Formula; Symmetry; Case; expt.; Theory; Remark; Result
CrThO4(IO3)2; P212121; -; -; r2SCAN+rVV10; -; B0 51 GPa
UIr2Si2; P4/nmm, No. 129; -; ordered moment = 0.1 μB (for U, neutron diffraction); PBE; -; "largest atomic magnetic moment 1.76 μB; saturation magnetic polarisation Js 0.00 T; unsigned degree of spin polarisation at EF 0.0 %; FM stabilisation energy against the most favourable competing order -58 meV per magnetic atom"
Ta4RuC3; R-3m; -; -; PBE; -; total magnetic moment per atom 0.00 μB per atom
RbK2Br3; I4/mmm; -; -; r2SCAN+rVV10; -; "theoretical density 3.03 g/cm^3; energy above the convex hull of competing phases 8 meV/atom; atomisation energy per atom 3.16 eV atom⁻¹"
Tl2Cu2SiTe4; Ibam, No. 72; -; -; r2SCAN+rVV10; -; "G-modulus 10.3 GPa; elastic modulus (E) 27.8 GPa"
FePdF6; P4/mmm, No. 123; -; -; r2SCAN+U; -; E_f -2.00 eV atom⁻¹
La2NdAu3Te3; P-62m, No. 189; -; -; PBE; 4f moments left out; total magnetic moment per atom 0.00 μB per atom
KGe2V3O9; Cmcm, No. 63; -; -; r2SCAN+U; -; "Li insertion capacity 55 mAh/g; average voltage V_ave on Li uptake 0.74 V; largest linear strain of the host on filling with lithium 3.5 %"
zircon gadolinium orthovanadate; -; -; bulk modulus = 114.6 GPa (powder, ultrasonic measurements); r2SCAN+rVV10; -; B0 139 GPa
Sr2LuAsO6; C2/m; -; -; DD-r2SCANH with spin-orbit coupling; -; computed VBM–CBM gap 6.88 eV
Ba2(NO3)(OH)3; P-62m; -; -; PBE; -; E_f -1.55 eV atom⁻¹
Li4CuAlSe4; P-1, No. 2; -; -; r2SCAN+rVV10; -; "theoretical density 3.90 g/cm^3; energy above the convex hull of competing phases 21 meV/atom; atomisation energy per atom 3.66 eV atom⁻¹"
Hf3Ni3Sb4; R3m, No. 160; without spin polarization; -; r²SCAN; -; volume 21.2 A^3/atom
Th2AsH3; P-3m1; -; -; r²SCAN; -; computed VBM–CBM gap 0.00 eV
GdCu2Ge2; I4/mmm, No. 139; -; -; r2SCAN+rVV10; -; total magnetic moment per atom 0.00 μB per atom
Mo2OBr4; C2/m, No. 12; -; -; r2SCAN+U+rVV10; -; "theoretical density 5.02 g/cm^3; energy above the convex hull of competing phases 155 meV/atom"
NaLuPd2F8; I422, No. 97; -; -; r2SCAN+rVV10; -; total magnetic moment per atom 0.00 μB per atom
MgAl2H8 (magnesium aluminium hydride); P2, No. 3; without spin polarization; MgAl2H8 (P-3m1): formation enthalpy = -80.33 kJ/mol (powder, Calvet microcalorimetry); vdW-DF-cx; -; E_f -0.01 eV atom⁻¹
rhombohedral La2NiMnO6; R-3; -; -; PBE; -; E_f -2.44 eV atom⁻¹
Li3Co4O8; P-3m1; -; -; r²SCAN; -; volume 8.3 A^3/atom
Th2IrCl2; P-3m1; -; -; HSE06+D3; -; "largest atomic magnetic moment 0.10 μB; saturation magnetic polarisation Js 0.06 T"
ZrSiP2N6; C2/c, No. 15; -; -; r²SCAN; -; computed VBM–CBM gap 2.95 eV
Ba2(SeO3)(SeO4); P-1, No. 2; -; -; r²SCAN; -; "theoretical density 4.70 g/cm^3; energy above the convex hull of competing phases 26 meV/atom; atomisation energy per atom 4.57 eV atom⁻¹"
EuPdGe; P21/c; -; -; r²SCAN; -; "G-modulus 23 GPa; elastic modulus (E) 62 GPa"